Experimentally, unstrained Se (P3221) has a highest zone-centre phonon of 237 cm⁻¹ (Raman-active A1 mode).
Task: estimate the PBE+D3(BJ) result for trigonal Se (P3₁21) (-1.2% (0001) biaxial strain) (remark: without LO-TO splitting).
Answer: highest zone-center phonon frequency 200 cm⁻¹